NaScP2O7 in P21/c
functional: r2SCAN+rVV10
volume: 12.6 Å³ per atom
lab value: volume 13.09 Å³/atom (293 K, diffraction)

Mg3CdS4 in No. 215
functional: r2SCAN+rVV10
volume: 23.1 Å³ per atom

MoSb2O6 in P-1
functional: DFT-r2SCAN
volume: 14.3 Å³ per atom
lab value: volume 14.04 Å³/atom (diffraction)

Bi7O6F9 in No. 39
functional: DFT-r2SCAN
volume: 15.7 Å³ per atom

Mg3GaN in Pm-3m
functional: DFT-HSE06
volume: 15.6 Å³ per atom

HgCd3S4 in No. 215
functional: r2SCAN+rVV10
volume: 25.2 Å³ per atom

Al4ZrO8 in No. 12
functional: DFT-HSE06
volume: 10.7 Å³ per atom

AgC3O5N5 in No. 14
functional: DFT-r2SCAN
volume: 12.8 Å³ per atom